{"formula": "monoclinic Sc2TaNbO8", "sg": "No. 3", "case": "uniaxial strain ∥ [100]: -2.4%", "xc": "TPSS", "hole effective mass (harmonic mean over directions) [mₑ]": 1.259}
{"formula": "diaspore (HAlO2)", "xc": "DFT (PBE)", "cell volume per atom [Å3/atom]": 7, "observed": "volume = 7.37 Å³/atom (diffraction)"}